Sr2CuWO6 (I4/m): theory against experiment

Debye temperature: calculated: r2SCAN 422 K | measured: 361 K (polycrystal, calorimetric, T^3 term of the heat capacity below 10 K)
Néel temperature: calculated: r2SCAN 34 K | measured: 24 K (by muon spin rotation, on a polycrystal)
Curie-Weiss temperature: calculated: r2SCAN -89 K | measured: -116 K
Lattice constant c: calculated: LDA 8.465 Å; r2SCAN 8.604 Å; PBE 8.667 Å | measured: 8.398 Å (diffraction); 8.415 Å (diffraction)
Lattice constant a: calculated: r2SCAN 5.388 Å; LDA 5.308 Å; PBE 5.446 Å | measured: 5.417 Å (diffraction); 5.429 Å (powder XRD); 5.429 Å (300 K, neutron powder diffraction)
Highest zone-center phonon (calculated without LO-TO splitting): calculated: r2SCAN 842 cm⁻¹ | measured: 857 cm⁻¹ (polycrystal, 295 K, Raman)
Volume: calculated: PBEsol 12.31 Å³/atom; r²SCAN+rVV10 12.27 Å³/atom; CHGNet 0.3.0 (machine-learned potential) 13.02 Å³/atom; r²SCAN+U 12.43 Å³/atom; HSE06 12.41 Å³/atom; LDA 11.93 Å³/atom; SevenNet-0 (machine-learned potential) 12.96 Å³/atom; SevenNet-l3i5 (machine-learned potential) 12.99 Å³/atom; LAK 12.78 Å³/atom; PET-OMat-S (machine-learned potential) 12.93 Å³/atom; MACE-MPA-0 (machine-learned potential) 12.9 Å³/atom; r2SCAN 12.42 Å³/atom; PBE 12.85 Å³/atom | measured: 12.40 Å³/atom (diffraction); 12.32 Å³/atom (diffraction)